Relaxed structures from a DFT study of K on Zn's site in ZnO (P63mc)

They can include metastable forms, forms that only their symmetry keeps from distorting, and reference structures, such as a clean host or a free molecule. Many lattices were held, and may come from another functional.

A supercell with the defect (1 K, 36 O and 35 Zn atoms, charge -1), relaxed in r2SCAN:
72
Lattice="9.7223 0 0 4.8612 8.4198 0 0 0 10.4402" pbc="T T T"
Zn 4.864 4.68 0.005
K 9.726 1.873 0.179
O 3.224 1.865 1.977
O 6.492 1.865 1.977
O 4.858 4.675 1.985
O 8.109 4.665 1.977
O 11.329 4.665 1.977
O 6.475 7.495 1.976
O 9.72 7.482 1.961
O 12.964 7.496 1.976
Zn 4.857 0.932 2.579
O 9.719 1.868 2.623
Zn 3.232 3.736 2.596
Zn 6.483 3.736 2.595
Zn 8.1 6.547 2.579
Zn 11.338 6.546 2.579
Zn 4.857 6.552 2.595
Zn 1.666 0.903 2.72
Zn 8.049 0.903 2.72
Zn 9.719 3.795 2.72
O 4.864 0.931 4.555
O 3.254 3.751 4.572
O 6.473 3.751 4.571
O 4.864 6.538 4.571
O 8.111 6.554 4.556
O 11.339 6.554 4.555
O 1.69 0.898 4.697
O 8.037 0.898 4.697
O 9.725 3.821 4.697
Zn 9.726 1.873 5.091
Zn 3.283 1.891 5.233
Zn 6.447 1.892 5.233
Zn 4.865 4.68 5.236
Zn 8.071 4.705 5.233
Zn 11.381 4.705 5.233
Zn 6.489 7.444 5.234
Zn 12.963 7.444 5.233
Zn 9.726 7.487 5.211
O 9.72 1.869 7.132
O 3.274 1.895 7.186
O 6.443 1.895 7.186
O 4.859 4.676 7.21
O 8.059 4.694 7.186
O 11.38 4.694 7.186
O 6.475 7.439 7.187
O 12.965 7.439 7.186
O 9.72 7.483 7.189
Zn 1.622 0.931 7.747
Zn 8.094 0.931 7.747
Zn 9.719 3.745 7.747
Zn 4.858 0.929 7.856
Zn 3.237 3.739 7.851
Zn 6.479 3.74 7.851
Zn 4.858 6.546 7.851
Zn 8.103 6.548 7.856
Zn 11.336 6.549 7.856
O 1.89 0.783 9.64
O 7.837 0.783 9.639
O 9.725 4.052 9.64
O 4.864 0.936 9.82
O 3.247 3.746 9.834
O 6.48 3.747 9.834
O 4.863 6.546 9.833
O 8.106 6.551 9.82
O 11.343 6.551 9.82
Zn 3.253 1.859 10.421
Zn 6.476 1.859 10.421
Zn 8.114 4.695 10.421
Zn 11.338 4.695 10.421
Zn 6.502 7.486 10.421
Zn 9.726 7.487 10.406
Zn 12.949 7.486 10.42

A supercell with the defect (1 K, 96 O and 95 Zn atoms, charge -1), relaxed in r2SCAN:
192
Lattice="12.9631 0 0 6.4815 11.2264 0 0 0 15.6603" pbc="T T T"
Zn 6.482 1.891 0.017
Zn 4.858 4.676 0.001
Zn 8.106 4.676 0.002
Zn 6.482 7.489 0.002
Zn 9.705 7.474 0.017
Zn 16.222 7.475 0.017
K 12.964 1.872 0.111
O 3.238 1.867 1.982
O 6.481 1.878 1.999
O 9.724 1.867 1.983
O 4.857 4.675 1.987
O 8.105 4.675 1.988
O 11.345 4.677 1.983
O 14.579 4.677 1.982
O 6.481 7.488 1.988
O 9.715 7.48 1.999
O 12.962 7.48 1.975
O 16.21 7.48 1.999
O 8.102 10.293 1.982
O 11.339 10.292 1.975
O 14.586 10.292 1.975
O 17.822 10.294 1.982
Zn 4.861 0.933 2.606
Zn 8.101 0.933 2.606
O 12.962 1.87 2.572
Zn 3.23 3.736 2.609
Zn 6.481 3.747 2.613
Zn 9.731 3.736 2.609
Zn 4.865 6.545 2.612
Zn 8.096 6.545 2.612
Zn 11.343 6.549 2.606
Zn 14.581 6.549 2.606
Zn 6.48 9.366 2.609
Zn 9.723 9.356 2.606
Zn 12.962 9.355 2.587
Zn 16.202 9.355 2.606
Zn 1.665 0.908 2.701
Zn 11.296 0.908 2.702
Zn 12.962 3.794 2.701
O 4.872 0.935 4.589
O 8.092 0.935 4.589
O 3.247 3.746 4.596
O 6.482 3.745 4.593
O 9.718 3.745 4.596
O 4.864 6.548 4.593
O 8.1 6.548 4.593
O 11.339 6.558 4.589
O 14.589 6.558 4.589
O 9.729 9.347 4.589
O 16.199 9.347 4.589
O 6.482 9.35 4.596
O 12.964 9.356 4.574
O 1.685 0.899 4.69
O 11.279 0.899 4.69
O 12.964 3.816 4.69
Zn 12.964 1.871 5.088
Zn 3.272 1.883 5.249
Zn 6.482 1.875 5.218
Zn 9.693 1.882 5.25
Zn 4.866 4.681 5.221
Zn 8.099 4.681 5.221
Zn 11.32 4.698 5.249
Zn 14.609 4.698 5.249
Zn 6.482 7.481 5.221
Zn 9.721 7.483 5.217
Zn 12.964 7.488 5.208
Zn 16.207 7.483 5.217
Zn 8.108 10.26 5.249
Zn 11.346 10.29 5.208
Zn 14.582 10.29 5.209
Zn 17.819 10.26 5.25
O 12.962 1.87 7.137
O 3.256 1.876 7.226
O 6.481 1.874 7.197
O 9.707 1.876 7.226
O 4.869 4.682 7.198
O 8.093 4.682 7.198
O 11.33 4.687 7.226
O 14.595 4.687 7.226
O 6.481 7.474 7.198
O 9.718 7.482 7.197
O 12.962 7.489 7.189
O 16.206 7.482 7.197
O 8.105 10.274 7.226
O 11.347 10.287 7.189
O 14.578 10.288 7.19
O 17.821 10.274 7.226
Zn 1.604 0.944 7.789
Zn 4.869 0.926 7.832
Zn 8.092 0.927 7.832
Zn 11.358 0.944 7.79
Zn 3.252 3.748 7.832
Zn 6.481 3.741 7.838
Zn 9.71 3.749 7.832
Zn 12.962 3.723 7.79
Zn 4.86 6.549 7.838
Zn 8.102 6.548 7.838
Zn 11.344 6.56 7.831
Zn 14.58 6.56 7.831
Zn 6.481 9.341 7.832
Zn 9.733 9.351 7.832
Zn 12.962 9.355 7.833
Zn 16.191 9.351 7.832
O 1.617 0.939 9.782
O 4.872 0.928 9.804
O 8.092 0.928 9.804
O 11.348 0.939 9.782
O 6.482 3.744 9.815
O 12.964 3.738 9.782
O 3.255 3.751 9.801
O 9.71 3.751 9.801
O 4.863 6.549 9.815
O 8.102 6.549 9.815
O 11.346 6.563 9.804
O 14.582 6.563 9.804
O 6.483 9.341 9.801
O 9.736 9.351 9.804
O 12.964 9.356 9.809
O 16.192 9.352 9.805
Zn 3.244 1.872 10.404
Zn 6.483 1.872 10.449
Zn 9.721 1.873 10.404
Zn 12.964 1.872 10.434
Zn 11.342 4.681 10.403
Zn 14.586 4.681 10.403
Zn 9.724 7.485 10.449
Zn 16.204 7.486 10.449
Zn 8.104 10.29 10.403
Zn 17.825 10.29 10.403
Zn 4.864 4.68 10.457
Zn 8.102 4.68 10.457
Zn 6.482 7.484 10.457
Zn 12.964 7.488 10.452
Zn 11.346 10.291 10.452
Zn 14.582 10.291 10.452
O 3.265 1.888 12.368
O 6.481 1.873 12.419
O 9.697 1.888 12.368
O 12.963 1.871 12.42
O 4.864 4.679 12.433
O 8.098 4.679 12.433
O 11.314 4.689 12.368
O 14.611 4.689 12.368
O 6.481 7.479 12.433
O 9.72 7.483 12.42
O 12.963 7.483 12.425
O 16.205 7.483 12.419
O 8.098 10.26 12.368
O 11.342 10.291 12.425
O 14.583 10.29 12.425
O 17.826 10.26 12.368
Zn 1.647 0.919 12.999
Zn 11.314 0.919 12.998
Zn 3.231 3.736 13.046
Zn 9.731 3.736 13.046
Zn 12.962 3.773 12.999
Zn 6.48 9.365 13.046
Zn 4.852 0.941 13.056
Zn 8.109 0.94 13.056
Zn 6.481 3.736 13.057
Zn 11.342 6.537 13.056
Zn 14.583 6.537 13.056
Zn 4.856 6.551 13.057
Zn 8.106 6.551 13.057
Zn 9.712 9.36 13.056
Zn 12.962 9.354 13.062
Zn 16.212 9.359 13.056
O 1.943 0.749 14.881
O 11.023 0.751 14.881
O 12.963 4.115 14.881
O 4.921 0.933 15.027
O 8.044 0.933 15.027
O 3.242 3.743 15.035
O 9.721 3.743 15.035
O 6.482 3.755 15.039
O 4.873 6.543 15.039
O 8.091 6.543 15.039
O 11.316 6.602 15.027
O 14.611 6.602 15.027
O 9.755 9.305 15.027
O 16.172 9.306 15.027
O 6.482 9.354 15.035
O 12.963 9.355 15.037
Zn 3.29 1.857 15.649
Zn 9.675 1.857 15.649
Zn 11.33 4.728 15.649
Zn 14.596 4.728 15.648
Zn 12.964 7.478 15.641
Zn 8.139 10.255 15.649
Zn 11.337 10.295 15.64
Zn 14.59 10.294 15.641
Zn 17.788 10.256 15.648

A supercell with the defect (1 K, 36 O and 35 Zn atoms, charge -1), relaxed in HSE06 with r2SCAN's correction to the forces for the k-mesh:
72
Lattice="9.7644 0 0 4.8822 8.4562 0 0 0 10.4873" pbc="T T T"
Zn 4.885 4.7 0.003
K 9.765 1.879 0.15
O 3.241 1.874 1.99
O 6.519 1.873 1.99
O 4.88 4.696 1.994
O 8.144 4.688 1.99
O 11.38 4.688 1.99
O 6.505 7.527 1.99
O 9.762 7.515 1.975
O 13.019 7.526 1.99
Zn 4.879 0.936 2.595
O 9.762 1.877 2.59
Zn 3.247 3.753 2.608
Zn 6.512 3.753 2.607
Zn 4.879 6.58 2.607
Zn 8.135 6.575 2.595
Zn 11.387 6.575 2.595
Zn 1.666 0.913 2.725
Zn 8.092 0.912 2.726
Zn 9.761 3.803 2.725
O 4.884 0.935 4.582
O 3.267 3.766 4.595
O 6.502 3.766 4.594
O 4.885 6.566 4.594
O 8.145 6.582 4.582
O 11.388 6.582 4.582
O 1.689 0.906 4.712
O 8.08 0.907 4.712
O 9.767 3.828 4.712
Zn 9.768 1.882 5.134
Zn 9.767 7.519 5.237
Zn 3.291 1.896 5.254
Zn 6.479 1.897 5.253
Zn 4.885 4.7 5.256
Zn 8.11 4.722 5.254
Zn 11.425 4.722 5.254
Zn 6.516 7.481 5.254
Zn 13.019 7.481 5.253
O 3.288 1.903 7.216
O 6.474 1.904 7.216
O 9.763 1.878 7.183
O 4.881 4.697 7.242
O 8.096 4.714 7.216
O 11.43 4.714 7.216
O 6.504 7.473 7.216
O 9.763 7.516 7.224
O 13.023 7.472 7.216
Zn 1.636 0.932 7.791
Zn 8.124 0.932 7.791
Zn 9.762 3.769 7.791
Zn 4.88 0.936 7.89
Zn 3.252 3.757 7.883
Zn 6.508 3.756 7.883
Zn 4.88 6.575 7.883
Zn 8.137 6.576 7.89
Zn 11.388 6.577 7.89
O 1.897 0.786 9.693
O 7.867 0.784 9.691
O 9.766 4.068 9.693
O 4.883 0.938 9.863
O 3.26 3.762 9.876
O 6.508 3.762 9.876
O 4.884 6.575 9.876
O 8.141 6.58 9.864
O 11.39 6.579 9.863
Zn 3.268 1.865 10.469
Zn 6.499 1.865 10.469
Zn 8.149 4.718 10.469
Zn 11.386 4.717 10.469
Zn 6.532 7.517 10.468
Zn 9.767 7.519 10.457
Zn 13.001 7.516 10.468

A supercell with the defect (1 K, 36 O and 35 Zn atoms, charge -1), relaxed in PBEsol with r2SCAN's correction to the forces for the k-mesh:
72
Lattice="9.708 0 0 4.854 8.4074 0 0 0 10.449" pbc="T T T"
Zn 4.858 4.673 0.007
K 9.712 1.872 0.184
O 3.218 1.862 1.975
O 6.481 1.862 1.976
O 4.85 4.668 1.985
O 8.096 4.659 1.976
O 11.313 4.658 1.976
O 6.464 7.483 1.976
O 9.704 7.471 1.963
O 12.944 7.483 1.975
Zn 4.849 0.93 2.584
O 9.703 1.865 2.622
Zn 3.226 3.73 2.6
Zn 6.472 3.73 2.6
Zn 4.849 6.54 2.6
Zn 8.086 6.536 2.585
Zn 11.32 6.536 2.585
Zn 1.664 0.901 2.722
Zn 8.033 0.9 2.721
Zn 9.703 3.791 2.721
O 4.857 0.929 4.558
O 3.25 3.745 4.574
O 6.464 3.745 4.574
O 4.857 6.528 4.574
O 8.1 6.546 4.559
O 11.323 6.546 4.559
O 1.687 0.898 4.697
O 8.027 0.898 4.697
O 9.711 3.815 4.697
Zn 9.712 1.871 5.095
Zn 3.278 1.889 5.238
Zn 6.438 1.889 5.238
Zn 4.858 4.673 5.242
Zn 8.06 4.698 5.238
Zn 11.365 4.698 5.238
Zn 6.48 7.434 5.239
Zn 12.945 7.434 5.238
Zn 9.712 7.477 5.219
O 9.705 1.867 7.134
O 3.268 1.891 7.191
O 6.435 1.891 7.191
O 4.852 4.669 7.215
O 8.049 4.686 7.191
O 11.362 4.686 7.191
O 6.466 7.429 7.191
O 12.946 7.429 7.191
O 9.706 7.471 7.194
Zn 1.618 0.93 7.756
Zn 8.083 0.929 7.757
Zn 9.705 3.738 7.757
Zn 4.851 0.928 7.864
Zn 3.232 3.733 7.859
Zn 6.469 3.733 7.859
Zn 4.851 6.536 7.859
Zn 8.09 6.538 7.865
Zn 11.32 6.539 7.864
O 1.88 0.786 9.649
O 9.711 4.04 9.65
O 7.835 0.787 9.65
O 4.857 0.934 9.826
O 3.243 3.741 9.839
O 6.472 3.741 9.839
O 4.857 6.537 9.84
O 8.096 6.543 9.827
O 11.327 6.542 9.826
Zn 3.247 1.856 10.43
Zn 6.469 1.856 10.431
Zn 8.103 4.688 10.432
Zn 11.321 4.687 10.431
Zn 6.493 7.476 10.431
Zn 9.712 7.476 10.419
Zn 12.932 7.477 10.431
